- trigonal intermetallic Au7Pt2 (P-31m): EAM (force field) volume 16.5 Å³ per atom
- triclinic zinc disulfate (ZnS2O7) (P-1): SevenNet-l3i5 (machine-learned potential) formation energy -1.31 eV per atom
- HfGeN2O (Cc), -1.5% biaxial strain in the (001) plane, other dimensions held: TASK hole mass (harmonic mean over directions) 2.709 m_e
- trigonal Se3 Sn1 Te3 Zr2 (P3m1): r2SCAN-L density of states within about 0.2 eV of the Fermi level 0.201 states/eV per atom
- L12 Pt3Ag, +0.5% uniaxial strain along [110]: PET-OMAD-S (machine-learned potential) volume 15.3 Å³ per atom [experiment: unstrained Pt3Ag (Pm-3m): volume 14.83 Å³/atom (diffraction)]
- tetragonal intermetallic MnCoAl2 (P4/mmm), on the lattice of MnCoZn2: HSE06 hybrid DFT net magnetic moment 1.31 μB per atom
- Nb4Ag (I4/m): DFT (PBEsol) volume 17.6 Å³ per atom
- triclinic C10H10O4S2 (P-1), at 8 GPa: MGGAC hole mass (harmonic mean over directions) 1.039 m_e
- NiCoSn8 (C222): r2SCAN meta-GGA density of states within about 0.2 eV of the Fermi level 0.397 states/eV per atom
- cubic ordered Zr0.75Ti0.25O2 (P-43m), +2.4% biaxial strain in the (001) plane: HSE06+BSE binding energy of the lowest direct exciton 0.586 eV, energy of the lowest bright exciton 4.526 eV, refractive index at 589 nm with excitons 2.361
- tetragonal strontium iridium copper antimonide Sr2Ir4CuSb3 (P-4m2): SevenNet-l3i5 (machine-learned potential) shear modulus (Hill average) 26.38 GPa, Young's modulus (Hill average) 73.41 GPa, elastic constant C11 145.7 GPa, elastic constant C12 71.95 GPa, elastic constant C13 111.8 GPa, elastic constant C33 165.2 GPa
- orthorhombic ordered Cs0.75Na0.25Te (Immm), -0.8% uniaxial strain along [001]: SCAN+rVV10 calculated smallest direct gap 0.966 eV
- rhombohedral B2 Co1 Ga1 O6 (R-3), spins alternating (0001) planes: DFT (PBEsol) volume 8.2 Å³ per atom
- tetragonal intermetallic RuRh2In3 (P4/mmm): vdW-DF2 calculated band gap 0.00 eV
- orthorhombic disilicon dinitride oxide (Si2N2O) (Cmc2_1), +1.2% shear strain between [100] and [001]: r2SCAN meta-GGA energy relative to the unstrained cell 0.369 meV/atom, shear stress 0.766 GPa
- Sc3InAlN5 (R3m), -1.5% biaxial strain in the (10-10) plane: DFT (PBEsol) hole mass (harmonic mean over directions) 0.636 m_e, energy relative to the unstrained cell 7.347 meV/atom, mean in-plane stress, positive in tension -7.165 GPa